First-principles data

hexagonal LaCuO2 [No. 194] by DD-RSH-CAM -> calculated minimum direct energy gap 4.805 eV, optical transition energy (median) 9.435 eV
triclinic C12H18Cd2Cl4N6S2 [No. 2] by B3PW91 -> calculated minimum direct energy gap 4.724 eV
orthorhombic Li3NbS2Se2 [No. 35], biaxial ε∥ = +0.8%, (100) plane by DFT-HSE06 -> calculated minimum direct energy gap 3.759 eV
orthorhombic CdZn4S2Se3 [No. 44] by r2SCAN0 -> calculated minimum direct energy gap 3.278 eV
C10H4I2N4S4 [P21/c] by rVV10 -> calculated minimum direct energy gap 0.994 eV
monoclinic AlGaO3 [No. 15], biaxial ε∥ = +1.6%, (001) plane by LAK -> calculated minimum direct energy gap 4.022 eV [observed: AlGaO3 (alloy, R-3c): band gap 6.45 eV (film, XPS energy-loss onset)]
GeSb4S7 [P-3m1] by DFT-HSE06 -> calculated minimum direct energy gap 0.783 eV, hole effective mass (harmonic mean over directions) 0.496 m_0
orthorhombic CuCoSnS4 [No. 74] by DFT-HSE06 -> calculated minimum direct energy gap 1.402 eV
orthorhombic CS2 [No. 64], biaxial ε∥ = +4.5%, (010) plane by HSE06+D3 -> calculated minimum direct energy gap 4.430 eV, E_strain 1.221 meV per atom, average of the two in-plane principal stresses (tension taken as positive) 0.180 GPa
trigonal CdZn2SeTe2 [No. 156], +1.5% uniaxial strain parallel to [11-20] by DFT-HSE06 -> calculated minimum direct energy gap 0.991 eV, E_strain 0.559 meV per atom, uniaxial stress (+ tensile, − compressive) 0.796 GPa
monoclinic BaSb3 [No. 14], biaxial ε∥ = -3.6%, (001) plane by DFT-r2SCAN -> calculated minimum direct energy gap 0.833 eV
MgHg5S6 [R32] by DFT-PBEsol (remark: doubtful: the gap is so narrow that the bands may be crossed or inverted) -> calculated minimum direct energy gap 0.129 eV
rhombohedral Ga7NP6 [No. 160] by DFT-HSE06 -> calculated minimum direct energy gap 0.500 eV
rhombohedral GaS [No. 166], biaxial ε∥ = -2%, (10-10) plane by HSE06+D3 -> calculated minimum direct energy gap 2.730 eV, hole effective mass (harmonic mean over directions) 0.460 m_0, E_strain 4.792 meV per atom, average of the two in-plane principal stresses (tension taken as positive) -1.573 GPa [observed: GaS (3-layer polytype, R-3m): band gap 2.55 eV (film, room-temperature photoluminescence)]
orthorhombic Ag2SiSeTe2 [No. 36], biaxial ε∥ = +1.6%, (100) plane by optB88-vdW (remark: doubtful: the gap is so narrow that the bands may be crossed or inverted) -> calculated minimum direct energy gap 0.564 eV
CsAgPdSe2 [Imm2], on the lattice of CsKPdSe2 by DFT-HSE06 -> calculated minimum direct energy gap 0.954 eV